DFT results

Compound	Space group	System	Method	Remark	Result	experiment
SnC7	Cm, #8	-	rSCAN	-	electronic density of states near the Fermi level (within about 0.2 eV) 0.202 states/eV per atom	-
ZrW2TiSi4	Pmm2, #25	-	PBEsol	-	electronic density of states near the Fermi level (within about 0.2 eV) 0.416 states/eV per atom	-
fluorite-type PtSn2	-	-	r2SCAN	-	c44 24.77 GPa; Poisson's ratio from the Hill-averaged bulk and shear moduli 0.380; polycrystalline P-wave velocity 3.688 km s⁻¹; transverse elastic wave velocity in the polycrystal 1.623 km s⁻¹; θ_D^el 192.8 K	-
YIn2AlO6	R3	-	SevenNet-l3i5 (machine-learned potential)	-	lowest Γ-point phonon frequency excluding acoustic modes (imaginary reported as negative) 133.7 cm-1	-
rutile GeO2	P42/mnm	+0.75% uniaxial strain along [001]	PET-OMAD-S (machine-learned potential)	-	E(ε) − E(0) 0.676 meV per atom; tension-positive uniaxial stress 3.051 GPa	-
TaAl	P4/mmm	-	PBE	without LO-TO splitting	maximum zone-center phonon frequency (no LO-TO splitting) 296 cm-1	-
RuO2	P42/mnm	-2.4% biaxial strain in the (001) plane	PBEsol	-	cell volume per atom 10.0 Å³ per atom	unstrained RuO2 (P42/mnm): volume = 10.46 Å³/atom (diffraction)
LiMn2N2F2	Cm, #8	biaxial ε_∥ = +1%, (001) plane	PBE	not the ground state	lattice constant a 9.890 Å; length of lattice vector b 6.245 Å; lattice parameter c 6.596 Å; ρ_calc 3.678 g/cc; average nearest-neighbor distance ⟨d_NN⟩ 1.888 Å; shortest N–neighbor distance in the first coordination shell 1.790 Å	-
Pb3NSb	Pm-3m, #221	-	PBE	-	lowest Γ-point phonon frequency excluding acoustic modes (imaginary reported as negative) -213.6 cm-1	-
ordered Sn0.5Ge0.5Se2	P-3m1, #164	-	PBE	doubtful: it includes the strain energy of another functional's geometry	formation enthalpy -0.18 eV atom⁻¹	-
TiVCN	R3m	-	PW91	-	formation enthalpy -1.23 eV atom⁻¹	-
YAlN2	P-4m2, #115	-	PET-MAD-S 1.6 (machine-learned potential)	-	c44 55.97 GPa; Poisson's ratio from the Hill-averaged bulk and shear moduli 0.369; polycrystalline P-wave velocity 6.862 km s⁻¹; transverse elastic wave velocity in the polycrystal 3.123 km s⁻¹; θ_D^el 435.0 K	-